First-principles data

1. GeSiO4 (P21212): PBE0@PBE calculated maximum bandgap in the neighbourhood of the Fermi energy 5.550 eV, calculated HOMO-LUMO gap 5.550 eV
2. orthorhombic SiSe2 (Ibam): PBE+D3(BJ) calculated maximum bandgap in the neighbourhood of the Fermi energy 1.478 eV, calculated HOMO-LUMO gap 1.478 eV; vs measured: SiSe2 (phase not stated): band gap 2.4 eV
3. natisite-type TiLi₂SiO₅: DFT-r2SCAN calculated maximum bandgap in the neighbourhood of the Fermi energy 3.846 eV, calculated HOMO-LUMO gap 3.846 eV
4. ordered W₀.₅Mo₀.₅S₁.₅Se₀.₅ (No. 156), Re incorporated on the Mo sublattice (ReMo), 1 out of 4: PBE+D3(BJ) calculated maximum bandgap in the neighbourhood of the Fermi energy 0.568 eV, calculated HOMO-LUMO gap 0.000 eV
5. MgScGaO4 (R3m): DFT (LDA) calculated maximum bandgap in the neighbourhood of the Fermi energy 3.390 eV, calculated HOMO-LUMO gap 3.390 eV
6. BiSbTe₃, neutral Bi antisite on the Sb site (BiSb) in a sheet, supercell size: 20 atoms: HSE06@PBE calculated maximum bandgap in the neighbourhood of the Fermi energy 1.242 eV, calculated HOMO-LUMO gap 1.242 eV
7. zinc-blende CdSe (F-43m), Mn substituting for Cd, 1 in 16: DFT-PBEsol (remark: doubtful) calculated maximum bandgap in the neighbourhood of the Fermi energy 0.296 eV; vs measured: undoped CdSe (zincblende, F-43m): band gap 1.7 eV (300 K)
8. BiSbSeTe₂, neutral Sb vacancy (VSb) (next to 2 Se and 4 Te) in a sheet, supercell size: 20 atoms: DFT (LDA) calculated maximum bandgap in the neighbourhood of the Fermi energy 0.526 eV, calculated HOMO-LUMO gap 0.000 eV
9. CsKCl2 (P21/m), neutral Cs-on-K antisite, 32-atom cell: DFT-HSE06 calculated maximum bandgap in the neighbourhood of the Fermi energy 5.861 eV, calculated HOMO-LUMO gap 5.861 eV
10. Zn₃Cd₃S₄Se₂ (No. 156), Bi incorporated on the Cd sublattice (BiCd) (site 2 of 3), 1 out of 9: PBE0 calculated maximum bandgap in the neighbourhood of the Fermi energy 2.146 eV, calculated HOMO-LUMO gap 0.698 eV, net spin magnetisation per cell 0.981 μ_B, highest spin moment of any atom 0.197 μ_B
11. HfSe₂, Ti incorporated on the Hf sublattice (TiHf) in a sheet, 1 out of 12: DFT-HSE06 calculated maximum bandgap in the neighbourhood of the Fermi energy 1.001 eV, calculated HOMO-LUMO gap 1.001 eV
12. GaAlInBP₄ (No. 6): DFT-PBE calculated maximum bandgap in the neighbourhood of the Fermi energy 0.506 eV, calculated HOMO-LUMO gap 0.506 eV
13. HfSn2S4Se2, neutral Se vacancy (next to 3 Sn) in a sheet, 27-atom cell: DFT-HSE06 calculated maximum bandgap in the neighbourhood of the Fermi energy 1.118 eV, calculated HOMO-LUMO gap 1.118 eV
14. rock-salt PbTe (No. 225), As incorporated on the Te sublattice (AsTe), 1 out of 16: DFT-PBE calculated maximum bandgap in the neighbourhood of the Fermi energy 0.572 eV, calculated HOMO-LUMO gap 0.000 eV; vs measured: undoped PbTe (Fm-3m): band gap 0.31 eV (direct)
15. ordered Mg₀.₅Cd₀.₂₅Zn₀.₂₅O (No. 123), neutral O vacancy (VO) (next to 2 Cd and 4 Mg), supercell size: 32 atoms: PBE+D3 calculated maximum bandgap in the neighbourhood of the Fermi energy 1.415 eV, calculated HOMO-LUMO gap 1.415 eV
16. AsP, neutral As antisite on the P site (AsP) (site 3 of 3) in a sheet, supercell size: 36 atoms: r2SCAN+rVV10 calculated maximum bandgap in the neighbourhood of the Fermi energy 0.691 eV, calculated HOMO-LUMO gap 0.691 eV
17. willemite-II Si₃N₄, Sb incorporated on the Si sublattice (SbSi), with 16.7% antimony: DFT-HSE06 calculated maximum bandgap in the neighbourhood of the Fermi energy 2.551 eV, calculated HOMO-LUMO gap 0.000 eV; vs measured: undoped Si3N4 (amorphous): band gap 5.0 eV (approximate value)
18. dolomite-type Mg₀.₅Cd₀.₅CO₃: HSE06@PBE calculated maximum bandgap in the neighbourhood of the Fermi energy 5.343 eV, calculated HOMO-LUMO gap 5.343 eV
19. α-cristobalite SiO₂, neutral Si vacancy (VSi), supercell size: 24 atoms: PBE+D4 calculated maximum bandgap in the neighbourhood of the Fermi energy 3.688 eV, calculated HOMO-LUMO gap 1.001 eV; vs measured: undoped SiO2 (amorphous, fused silica): band gap 8.9 eV
20. TaTiGaO₆ (No. 102): WC calculated maximum bandgap in the neighbourhood of the Fermi energy 1.739 eV, calculated HOMO-LUMO gap 1.739 eV
21. ordered AgIn₀.₅Al₀.₅Se₂ (No. 82), Ga incorporated on the Al sublattice (GaAl), 1 out of 4: RPBE calculated maximum bandgap in the neighbourhood of the Fermi energy 0.729 eV, calculated HOMO-LUMO gap 0.729 eV
22. Ga₅InN₆ (No. 8): PBEsol+D3(BJ) calculated maximum bandgap in the neighbourhood of the Fermi energy 1.317 eV, calculated HOMO-LUMO gap 1.317 eV
23. wurtzite InP, neutral In vacancy (VIn), supercell size: 36 atoms: HSEsol calculated maximum bandgap in the neighbourhood of the Fermi energy 0.588 eV, net spin magnetisation per cell 3 μ_B, highest spin moment of any atom 0.263 μ_B; vs measured: InP (P63mc): band gap 1.42 eV (nanostructure, 300 K, photoluminescence)
24. ordered Sn₀.₂₅Si₀.₂₅Ge₀.₅ (No. 1): r2SCANh (remark: doubtful: the step to a band edge, which was taken from another method's bands, may not hold here) calculated maximum bandgap in the neighbourhood of the Fermi energy 0.536 eV, calculated HOMO-LUMO gap 0.536 eV
25. trigonal Se, +3% biaxial strain in the (0001) plane: PBE0@PBE calculated maximum bandgap in the neighbourhood of the Fermi energy 2.271 eV, calculated HOMO-LUMO gap 2.271 eV; vs measured: unstrained Se (hexagonal selenium, P3121): band gap 1.8 eV (quoted experimental value)
26. ordered Sb₂S₀.₅Se₁.₅Te (No. 1), neutral Se antisite on the Te site (SeTe) (site 2 of 2), supercell size: 30 atoms: PBE0@PBE calculated maximum bandgap in the neighbourhood of the Fermi energy 1.056 eV, calculated HOMO-LUMO gap 1.056 eV
27. ordered Sn₀.₂Si₀.₈C (No. 160): DFT-r2SCAN calculated maximum bandgap in the neighbourhood of the Fermi energy 1.052 eV, calculated HOMO-LUMO gap 1.052 eV
28. SnSSe (No. 156), neutral interstitial O (Oᵢ), supercell size: 24 atoms: HSE06@PBE calculated maximum bandgap in the neighbourhood of the Fermi energy 1.042 eV, calculated HOMO-LUMO gap 1.042 eV; vs measured: SnSSe (alloy, P-3m1): band gap 1.59 eV (nanostructure, diffuse reflectance)
29. K3ZnH5 (I4/mcm), Ba substituting for K (10-fold site), 1 in 12: BLYP+D3 calculated maximum bandgap in the neighbourhood of the Fermi energy 3.408 eV, calculated HOMO-LUMO gap 0.000 eV
30. α-Al2O3 (R-3c), Sn substituting for Al, 1 in 16: mBJ calculated maximum bandgap in the neighbourhood of the Fermi energy 4.230 eV, calculated HOMO-LUMO gap 0.812 eV; vs measured: undoped Al2O3 (α (sapphire), R-3c): band gap 8.8 eV
31. GeHfO₄ (No. 186), neutral Ge antisite on the Hf site (GeHf), supercell size: 36 atoms: DFT-PBEsol calculated maximum bandgap in the neighbourhood of the Fermi energy 3.951 eV, calculated HOMO-LUMO gap 3.951 eV
32. PtTiSi (No. 216), Au incorporated on the Pt sublattice (AuPt), 1 out of 8: DFT-r2SCAN calculated maximum bandgap in the neighbourhood of the Fermi energy 1.094 eV, calculated HOMO-LUMO gap 0.000 eV